In the lab, CuCl (zincblende, F-43m) shows a band gap of 3.42 eV (4 K, exciton absorption series). DFT (r2SCAN) predicts that wurtzite CuCl in P63mc has a calculated minimum direct energy gap of 1.01 eV.
hybrid DFT (HSE06) gives Rb$_6$Si$_8$O$_{19}$ in C2 a calculated minimum direct energy gap of 5.32 eV and a calculated E$_g$ (with SOC) of 5.31 eV.
hybrid DFT (HSE06) predicts that wurtzite-derived orthorhombic SnZnN$_2$ in Pna2$_1$ has a calculated minimum direct energy gap of 1.34 eV.
hybrid DFT (HSE06) gives HgNH$_2$Cl in Pmma a calculated minimum direct energy gap of 3.98 eV.
hybrid DFT (HSE06) gives Cu2CoAlO4 in P-3m1 a calculated minimum direct energy gap of 3.31 eV.
hybrid DFT (HSE06) predicts that NdCsO$_2$ in P6$_3$/mmc (remark: 4f levels left out) has a calculated minimum direct energy gap of 4.31 eV and a calculated E$_g$ (with SOC) of 4.20 eV.
hybrid DFT (HSE06) gives BaSnB$_2$O$_6$ in R$\bar{3}$ a calculated minimum direct energy gap of 6.02 eV, a mass per unit volume of 4.81 g/cm^3 and an E$_{compound}$ − E$_{competing}$ phases of -17 meV per atom.
DFT (r2SCAN) predicts that Be$_4$Sr$_2$BaSi$_4$B$_4$O$_{21}$ in Pmn2$_1$ has a calculated minimum direct energy gap of 7.23 eV.
hybrid DFT (HSE06) predicts that BiSnPtIr$_2$Hf$_2$ScTe in Imm2 has a calculated minimum direct energy gap of 0.44 eV.
r2SCAN+rVV10 gives Ba$_2$OSe in P4/nmm a calculated minimum direct energy gap of 2.42 eV.
hybrid DFT (HSE06) gives AlBe$_3$N$_3$ in P$\bar{3}$1m a calculated minimum direct energy gap of 5.57 eV and a mass per unit volume of 3.16 g/cm^3.
r2SCAN+U gives K2CuOsO6 in I4/mmm a calculated minimum direct energy gap of 1.11 eV.
When SiO2 (P42/mnm) is measured, the optical gap is 8.75 eV (single crystal, 290 K, optical absorption threshold). hybrid DFT (HSE06) predicts that SiO$_2$ in C2/m has a calculated minimum direct energy gap of 8.47 eV.
HSE06+D3 predicts that HgCuTeI in Pmma has a calculated minimum direct energy gap of 2.01 eV, a calculated E$_g$ (with SOC) of 1.81 eV, a mass per unit volume of 7.20 g/cm^3 and an E$_{compound}$ − E$_{competing}$ phases of 39 meV per atom.
HSE06+D3 predicts that Cd$_2$AsI in I$\bar{4}$2d has a calculated minimum direct energy gap of 1.56 eV, a calculated E$_g$ (with SOC) of 1.39 eV, a mass per unit volume of 5.47 g/cm^3 and an E$_{compound}$ − E$_{competing}$ phases of 28 meV per atom.
Measurements on TaNaO3 (orthorhombic perovskite, Pnma) find a band gap of 4.0 eV. Measurements on TaNaO3 (perovskite type, Pnma) find a density of 7.119 g/cm³ (X-ray cell volume). Measurements on TaNaO3 (phase not stated) find a band gap of 4.0 eV (powder, NiO-loaded photocatalyst). r2SCANh predicts that TaNaO$_3$ in R$\bar{3}$c has a calculated minimum direct energy gap of 4.07 eV, a calculated E$_g$ (with SOC) of 3.93 eV, a mass per unit volume of 7.13 g/cm^3 and an E$_{compound}$ − E$_{competing}$ phases of -52 meV per atom.